Calculated properties

NiAs-type nickel bismuthide in P6₃/mmc, #194, -1% uniaxial deformation along [0001]; DFT-LDA (remark: without LO-TO splitting); highest-frequency Γ mode without LO–TO splitting 237 cm⁻¹
orthorhombic ZnMgSi₄O₁₀ in Amm2, #38; SevenNet-0 (machine-learned potential) (remark: without LO-TO splitting); highest-frequency Γ mode without LO–TO splitting 884 cm⁻¹
wurtzite boron nitride; DFT-LDA (remark: without LO-TO splitting); highest-frequency Γ mode without LO–TO splitting 1133 cm⁻¹; vs experimental value: BN (hexagonal, AA' stacking, P63/mmc): highest zone-centre phonon 1366 cm⁻¹ (Raman spectroscopy)
rhombohedral YAlO₃ (yttrium orthoaluminate) in R3̄c, #167; r²SCAN (remark: without LO-TO splitting); highest-frequency Γ mode without LO–TO splitting 783 cm⁻¹
GeTe (germanium telluride), isolated sheet; r²SCAN (remark: without LO-TO splitting); highest-frequency Γ mode without LO–TO splitting 195 cm⁻¹
sulvanite-type copper tantalum selenide, +1.6% uniaxial deformation along [111]; r²SCAN (remark: without LO-TO splitting); highest-frequency Γ mode without LO–TO splitting 279 cm⁻¹
monoclinic TaHfC₂ in Cm, #8; PET-OMAD-S (machine-learned potential) (remark: without LO-TO splitting); highest-frequency Γ mode without LO–TO splitting 662 cm⁻¹
vacancy-ordered double perovskite cesium hafnium iodide, +3% equibiaxial strain in (110), other strain components zero; PET-OMAD-S (machine-learned potential) (remark: without LO-TO splitting); highest-frequency Γ mode without LO–TO splitting 149 cm⁻¹
2H-silicon carbide in P6₃mc, #186, -1% isotropic strain within the (112̄0) plane; GFN1-xTB (tight binding) (remark: without LO-TO splitting); highest-frequency Γ mode without LO–TO splitting 736 cm⁻¹; vs experimental value: unstrained SiC (3-layer polytype, F-43m): highest zone-centre phonon 795 cm⁻¹ (Raman)
monoclinic SnHg₃ in C2/m, #12, fixed In₃Sn cell; PET-OMAD-S (machine-learned potential) (remark: doubtful; without LO-TO splitting); highest-frequency Γ mode without LO–TO splitting 109 cm⁻¹
3R-molybdenum disulfide, +0.75% isotropic strain within the (0001) plane; DFT-LDA (remark: without LO-TO splitting); highest-frequency Γ mode without LO–TO splitting 467 cm⁻¹; vs experimental value: unstrained MoS2 (P63/mmc): highest zone-centre phonon 470 cm⁻¹ (300 K, infrared reflectivity)
LaAlTa2O8 in C2; MACE-MPA-0 (machine-learned potential) (remark: without LO-TO splitting); highest-frequency Γ mode without LO–TO splitting 794 cm⁻¹
Pb3CdS2Te2 in P4/mmm; MACE-MPA-0 (machine-learned potential) (remark: without LO-TO splitting); highest-frequency Γ mode without LO–TO splitting 162 cm⁻¹
SrB6 in Pm-3m; AM05 (remark: without LO-TO splitting); highest-frequency Γ mode without LO–TO splitting 1252 cm⁻¹
tetragonal Be₂TeS in P4̄m2, #115; GGA-PBE (remark: without LO-TO splitting); highest-frequency Γ mode without LO–TO splitting 568 cm⁻¹
hexagonal NbNaS₂ in P6₃/mmc, #194, -3% isotropic strain within the (101̄0) plane; PET-OMAD-S (machine-learned potential) (remark: without LO-TO splitting); highest-frequency Γ mode without LO–TO splitting 413 cm⁻¹
3R-MoSSe in R3m, #160, -1% isotropic strain within the (0001) plane; PBE+D3(BJ) (remark: without LO-TO splitting); highest-frequency Γ mode without LO–TO splitting 438 cm⁻¹; vs experimental value: MoSSe (P3m1): highest zone-centre phonon 442 cm⁻¹ (film, 1 layer, 10 K, Raman)
C15 Al₂Sc, at a pressure of 2.5 GPa; GGA-PBE (remark: without LO-TO splitting); highest-frequency Γ mode without LO–TO splitting 491 cm⁻¹
cubic LiZnN (lithium zinc nitride) in F4̄3m, #216, -0.8% isotropic strain within the (110) plane; PBE+D3 (remark: without LO-TO splitting); highest-frequency Γ mode without LO–TO splitting 524 cm⁻¹
wurtzite CuCl in P63mc, -0.8% uniaxial strain along [1-100]; GGA-PBE (remark: without LO-TO splitting); highest-frequency Γ mode without LO–TO splitting 247 cm⁻¹; vs experimental value: unstrained CuCl (F-43m): highest zone-centre phonon 166 cm⁻¹ (4.2 K, inelastic neutron scattering)
alpha-gallium oxide in R3̄c, #167; SevenNet-0 (machine-learned potential) (remark: without LO-TO splitting); highest-frequency Γ mode without LO–TO splitting 650 cm⁻¹; vs experimental value: Ga2O3 (corundum, R-3c): highest zone-centre phonon 686.7 cm⁻¹ (film, Raman scattering)
TiN (titanium nitride); optB86b-vdW (remark: without LO-TO splitting); highest-frequency Γ mode without LO–TO splitting 527 cm⁻¹
Mo₂Zr Laves phase; PET-OMat-S (machine-learned potential) (remark: without LO-TO splitting); highest-frequency Γ mode without LO–TO splitting 322 cm⁻¹
tetragonal WSnLi₆S₈ in P4̄2m, #111; PET-MAD-S 1.6 (machine-learned potential) (remark: without LO-TO splitting); highest-frequency Γ mode without LO–TO splitting 476 cm⁻¹
tetragonal Bi₄Re₂CaSr in P4mm, #99; SevenNet-0 (machine-learned potential) (remark: without LO-TO splitting); highest-frequency Γ mode without LO–TO splitting 160 cm⁻¹
vacancy-ordered double perovskite Rb2TeCl6 in Fm-3m; DFT-LDA (remark: without LO-TO splitting); highest-frequency Γ mode without LO–TO splitting 295 cm⁻¹; vs experimental value: highest zone-centre phonon 300 cm⁻¹ (powder, Raman)
trigonal CoFeMn in P3m1, #156; MEAM (force field) (remark: without LO-TO splitting); highest-frequency Γ mode without LO–TO splitting 259 cm⁻¹
L12 Pt₃Fe in Pm3̄m, #221; GGA-PBE (remark: not the ground state; without LO-TO splitting); highest-frequency Γ mode without LO–TO splitting 181 cm⁻¹
tetragonal In₂PAs in P4̄m2, #115, -1% isotropic strain within the (110) plane; GFN1-xTB (tight binding) (remark: without LO-TO splitting); highest-frequency Γ mode without LO–TO splitting 333 cm⁻¹
rhombohedral Ti₃HfC₃N in R3m, #160; PET-OMat-S (machine-learned potential) (remark: without LO-TO splitting); highest-frequency Γ mode without LO–TO splitting 691 cm⁻¹
trigonal NiPtPd in P3m1, #156; EAM (force field) (remark: without LO-TO splitting); highest-frequency Γ mode without LO–TO splitting 240 cm⁻¹
fluorite-type CoSi2 in Fm-3m, -3% uniaxial strain along [111], other dimensions held; GFN1-xTB (tight binding) (remark: without LO-TO splitting); highest-frequency Γ mode without LO–TO splitting 373 cm⁻¹